Task: estimate the LDA result for PbCdI4 (lead cadmium iodide) (space group P3m1).
Answer: elastic constant C13 10.39 GPa, elastic constant C33 23.15 GPa, elastic constant C44 6.41 GPa and Hill-averaged Poisson ratio 0.297

Q: What does PBE+D3(BJ) give for BiSbSe2Te (space group R3m)?
A: The elastic constant C13 is 26.32 GPa, the elastic constant C33 is 47.80 GPa, the elastic constant C44 is 33.15 GPa and the Hill-averaged Poisson ratio is 0.243.

Task: estimate the r2SCAN result for In3ScN4 (indium scandium nitride) (space group P3m1).
Answer: elastic constant C13 99.55 GPa, elastic constant C33 199.6 GPa, elastic constant C44 51.47 GPa, Hill-averaged Poisson ratio 0.331, polycrystalline longitudinal sound velocity 5.950 km s⁻¹ and polycrystalline transverse sound velocity 2.989 km s⁻¹

Q: What does PBEsol give for HfGeO4 (space group P-421m)?
A: The elastic constant C13 is 155.8 GPa, the elastic constant C33 is 477.3 GPa, the elastic constant C44 is 117.1 GPa, the Hill-averaged Poisson ratio is 0.279, the polycrystalline longitudinal sound velocity is 6.861 km s⁻¹ and the polycrystalline transverse sound velocity is 3.799 km s⁻¹.

Task: estimate the PBEsol result for Cs2TeCl3Br3 (space group R3m).
Answer: elastic constant C13 6.19 GPa, elastic constant C33 21.29 GPa, elastic constant C44 5.80 GPa, Hill-averaged Poisson ratio 0.261, polycrystalline longitudinal sound velocity 2.207 km s⁻¹ and polycrystalline transverse sound velocity 1.255 km s⁻¹

In experiments on MgH2O2 (P-3m1), the C13 is 12 GPa (brucite, trigonal, single crystal, 300 K, Brillouin scattering), the C33 is 46.3 GPa (brucite, trigonal, single crystal, 300 K, Brillouin scattering) and the C44 is 21.7 GPa (brucite, trigonal, single crystal, 300 K, Brillouin scattering).
Q: What does rev-vdW-DF2 give for brucite MgH2O2 (space group P-3m1)?
A: The elastic constant C13 is 13.86 GPa, the elastic constant C33 is 71.04 GPa, the elastic constant C44 is 29.01 GPa and the Hill-averaged Poisson ratio is 0.195.

Q: What does r2SCAN give for GaAl2Sb3 (gallium aluminum antimonide) (space group I-4m2)?
A: The elastic constant C13 is 39.37 GPa, the elastic constant C33 is 85.00 GPa, the elastic constant C44 is 41.68 GPa, the Hill-averaged Poisson ratio is 0.250, the empirically predicted hardness H_V is 5.007 GPa and the polycrystalline longitudinal sound velocity is 4.644 km s⁻¹.

Task: estimate the PBEsol result for MgP2O6 (space group P42/mnm).
Answer: elastic constant C13 140.9 GPa, elastic constant C33 635.6 GPa, elastic constant C44 168.9 GPa and Hill-averaged Poisson ratio 0.256

Q: What does PBEsol give for Mg3P2 (magnesium phosphide) (space group P-3m1)?
A: The elastic constant C13 is 33.31 GPa, the elastic constant C33 is 103.9 GPa, the elastic constant C44 is 33.07 GPa, the Hill-averaged Poisson ratio is 0.297, the polycrystalline longitudinal sound velocity is 6.697 km s⁻¹ and the polycrystalline transverse sound velocity is 3.596 km s⁻¹.

Task: estimate the r2SCAN result for InGaS3 (indium gallium sulfide) (space group R32).
Answer: elastic constant C13 53.96 GPa, elastic constant C33 141.4 GPa, elastic constant C44 22.09 GPa, Hill-averaged Poisson ratio 0.350, polycrystalline longitudinal sound velocity 5.283 km s⁻¹ and polycrystalline transverse sound velocity 2.539 km s⁻¹

Task: estimate the PBE+D3(BJ) result for TiSSe (space group P3m1).
Answer: elastic constant C13 14.96 GPa, elastic constant C33 53.03 GPa and elastic constant C44 20.14 GPa

Q: What does LDA give for InAgO (indium silver oxide) (space group P4/mmm)?
A: The elastic constant C13 is 86.78 GPa, the elastic constant C33 is 189.3 GPa, the elastic constant C44 is 4.16 GPa, the Hill-averaged Poisson ratio is 0.462, the polycrystalline longitudinal sound velocity is 3.663 km s⁻¹ and the polycrystalline transverse sound velocity is 0.973 km s⁻¹.